Simulation summary

formula & space group & system & expt. & method & remark & work function Φ [eV] \\
\hline
C54 TiSi$_2$(010) slab & - & 10.3 Å film & TiSi2 (Fddd): work function = 4 eV (approximate mid-value of reported values) & GGA-PBEsol & - & 4.65 \\
AgCuAl2 & P-6m2 & (11-20) surface, 7.1 Å film & - & r2SCAN+SOC & - & 4.31 \\
Ag$_2$CuAl$_2$(010) slab & Immm & 7.8 Å film & - & r²SCAN & - & 4.33 \\
bunsenite (NiO) & - & (110) slab, 7.4 Å film & NiO (NaCl type, Fm-3m): work function = 5.55 eV & optB86b-vdW & not the ground state; doubtful & 4.85 \\
FeRh & - & (110)-oriented slab, about 11 Å thick, with In for the outermost Fe & - & GGA-PBE & - & 4.27 \\
IrPtSi$_2$ & - & (100)-oriented slab, about 7 Å thick (on the ordered crystal's own axes), with Ni for the outermost Ir & - & HSE & doubtful: this k-mesh is coarse for a metal & 4.75 \\
BaZrGe2 & Pmn21 & (100) surface, 5.8 Å film & - & GGA-PBE & - & 2.94 \\
NbMoSe$_4$ & Pmma & 2D slab, 4 layers & - & LDA & doubtful: the cell may not be fully relaxed & 5.94 \\
FeB-type YNi(001) slab & Pnma & 8.1 Å film & - & GGA-PBE & - & 3.06 \\
antifluorite Ir$_2$P(111) slab & - & 12.9 Å film & - & GGA-PBE & - & 4.96 \\
bcc Nb(110) slab & - & 9.4 Å film & work function = 4.63 eV ((110) face) & GGA-PBE & - & 4.49 \\
IrCoGeSi(001) slab & P2$_1$ & 14.1 Å film & - & optB86b-vdW & - & 4.89 \\